Computed values

rock-salt cesium bromide (space group Fm-3m), 2 GPa / DFT (PBE) / mean electronic relative permittivity: 2.706 [measured: CsBr (Pm-3m) at ambient pressure: electronic permittivity 2.78]
STO (SrTiO3) (space group Amm2) / DFT (PBEsol) / mean electronic relative permittivity: 5.949 / long-wavelength refractive index (mean over directions): 2.439 [measured: SrTiO3 (Pm-3m): refractive index 2.417 (at 580 nm); SrTiO3 (cubic perovskite, Pm-3m): electronic permittivity 5.1 (single crystal, ellipsometry)]
zinc-blende CdTe (space group F-43m) / DFT (PBEsol) (remark: doubtful) / mean electronic relative permittivity: 9.521 / long-wavelength refractive index (mean over directions): 3.086 [measured: electronic permittivity 7.3, refractive index 2.67 (below the gap)]
WMoS2Se2 (space group P3m1), +2.4% biaxial strain in the (0001) plane / PBE+D3(BJ) (remark: doubtful) / mean electronic relative permittivity: 13.33 / long-wavelength refractive index (mean over directions): 3.651
beta-zirconium nitride chloride, 4.5 GPa / DFT-LDA / mean electronic relative permittivity: 6.175 / long-wavelength refractive index (mean over directions): 2.485 / birefringence (extraordinary less ordinary index): -0.386 [measured: ZrNCl (R-3m) at ambient pressure: electronic permittivity 5 (in the basal plane, optical reflectivity)]
Al3InAs4 (space group P-43m), uniaxial [110] strain of +0.5% / DFT (PBE) (remark: doubtful) / mean electronic relative permittivity: 10.85 / long-wavelength refractive index (mean over directions): 3.295
Ba2ScTaO6 (space group P4/mmm), on the lattice of Ba2AlTaO6 / DFT (PBE) (remark: doubtful) / mean electronic relative permittivity: 5.128 / long-wavelength refractive index (mean over directions): 2.265
vacancy-ordered double perovskite rubidium hexachlorostannate / PBE+D3(BJ) / mean electronic relative permittivity: 2.932 / long-wavelength refractive index (mean over directions): 1.712 / birefringence (extraordinary less ordinary index): 0.000 [measured: refractive index 1.665 (powder, at 589 nm, grain immersion in white light)]
PbSiC2 (space group P3m1) / DFT (PBE) (remark: doubtful) / mean electronic relative permittivity: 11.05
TiGeO4 (space group Cmmm), +0.8% (001) biaxial strain / DFT (PBE) (remark: doubtful) / mean electronic relative permittivity: 6.036 / long-wavelength refractive index (mean over directions): 2.457
TiNiSi (space group F-43m), uniaxial [111] strain of +0.8% / DFT (PBE) (remark: doubtful) / mean electronic relative permittivity: 21.71 / long-wavelength refractive index (mean over directions): 4.660
InGa3SeS3 (space group P3m1), uniaxial [0001] strain of -2% / PBE+D3(BJ) (remark: doubtful) / mean electronic relative permittivity: 7.256
MgO (space group Fm-3m), +3% uniaxial strain along [111] / DFT-LDA / mean electronic relative permittivity: 3.243 / long-wavelength refractive index (mean over directions): 1.801 / birefringence (extraordinary less ordinary index): 0.017 [measured: unstrained MgO (Fm-3m): refractive index 1.74 (at 589 nm); unstrained MgO (NaCl type, Fm-3m): electronic permittivity 2.95 (infrared reflectivity oscillator fit)]
gallium(III) oxide (Ga2O3) (space group R-3c), fixed Sc2O3 cell / DFT (PBE) (remark: doubtful) / mean electronic relative permittivity: 6.276 / long-wavelength refractive index (mean over directions): 2.505 [measured: unstrained Ga2O3 (C2/m): refractive index 1.92 (at 589 nm); unstrained Ga2O3 (β, C2/m): electronic permittivity 3.6]
B3 aluminium phosphide / DFT (PBEsol) / mean electronic relative permittivity: 8.340 / long-wavelength refractive index (mean over directions): 2.888 / birefringence (extraordinary less ordinary index): 0.000 [measured: electronic permittivity 7.54, refractive index 3 (zincblende, 300 K)]
zinc-blende GaN (space group F-43m) / DFT-LDA / mean electronic relative permittivity: 5.747 / long-wavelength refractive index (mean over directions): 2.397 / birefringence (extraordinary less ordinary index): 0.000 [measured: electronic permittivity 5.35 (zinc blende, single crystal, 300 K), refractive index 2.3 (sphalerite, 298 K, average between LO phonon and gap (n infinity))]
CsBa2AsBr2 (space group P-6m2), +1.5% biaxial strain in (0001), no Poisson relaxation / DFT (PBE) (remark: doubtful) / mean electronic relative permittivity: 4.716
K2NaCl3 (space group P-3m1), -1.2% (0001) biaxial strain / DFT (PBEsol) / mean electronic relative permittivity: 2.415 / long-wavelength refractive index (mean over directions): 1.554 / birefringence (extraordinary less ordinary index): 0.006
bismuth telluride chloride (BiTeCl) (space group P63mc), +1.6% biaxial strain in (0001), no Poisson relaxation / PBE+D3(BJ) (remark: doubtful) / mean electronic relative permittivity: 9.212 / long-wavelength refractive index (mean over directions): 3.035
MgZn2O3 (space group P-3m1), 12 GPa / r2SCAN meta-GGA / mean electronic relative permittivity: 4.010
h-ScN (space group P63/mmc) / DFT (PBE) (remark: doubtful) / mean electronic relative permittivity: 8.176 / long-wavelength refractive index (mean over directions): 2.859 [measured: ScN (Fm-3m): electronic permittivity 8.3 (film, spectroscopic ellipsometry), refractive index 2.46]
CuAu-ordered Ga2AsP, +1% (001) biaxial strain / DFT (PBE) (remark: doubtful) / mean electronic relative permittivity: 13.34 / long-wavelength refractive index (mean over directions): 3.652
cubic antiperovskite Na3OCl, -1% (001) biaxial strain / DFT (PBE) / mean electronic relative permittivity: 2.880 / long-wavelength refractive index (mean over directions): 1.697 / birefringence (extraordinary less ordinary index): 0.003
c-boron phosphide, -4.5% (111) biaxial strain / DFT (PBE) / mean electronic relative permittivity: 9.241 / long-wavelength refractive index (mean over directions): 3.040 / birefringence (extraordinary less ordinary index): 0.078 [measured: unstrained BP (F-43m): refractive index 3.34 (at 458 nm, 298 K, Brewster angle); unstrained BP (zincblende, F-43m): electronic permittivity 8.6]
K4CdP2 (space group R-3m) / DFT (PBE) (remark: doubtful) / mean electronic relative permittivity: 4.938 / long-wavelength refractive index (mean over directions): 2.222
aluminium chloride (AlCl3) (space group P321) / PBE+D3(BJ) / mean electronic relative permittivity: 3.667
Mg2CdZnO4 (space group Pm), +1% (001) biaxial strain / DFT (PBEsol) (remark: doubtful) / mean electronic relative permittivity: 4.205 / long-wavelength refractive index (mean over directions): 2.051
zinc-blende aluminum arsenide / DFT (PBE) / mean electronic relative permittivity: 9.593 [measured: electronic permittivity 8.16 (sphalerite, extrapolated to high frequency)]
3C-silicon carbide, +1% (111) biaxial strain / DFT-LDA / mean electronic relative permittivity: 7.024 / long-wavelength refractive index (mean over directions): 2.650 / birefringence (extraordinary less ordinary index): -0.019 [measured: unstrained SiC (3C, F-43m): electronic permittivity 6.52; unstrained SiC (beta, F-43m): refractive index 2.66 (at 568 nm); unstrained SiC (phase not stated): size of the birefringence 0.043 (single crystal, at 589 nm)]
BaMoS4 (space group I41/a) / DFT (PBEsol) (remark: doubtful) / mean electronic relative permittivity: 7.064 / long-wavelength refractive index (mean over directions): 2.658
AgInS2 (space group I4/mcm) / r2SCAN meta-GGA (remark: doubtful) / mean electronic relative permittivity: 7.721 / long-wavelength refractive index (mean over directions): 2.779 [measured: AgInS2 (chalcopyrite, I-42d): refractive index 2.5]
SnPtS4 (space group C2/m), +3% (001) biaxial strain / PBE+D3(BJ) (remark: doubtful) / mean electronic relative permittivity: 10.27 / long-wavelength refractive index (mean over directions): 3.205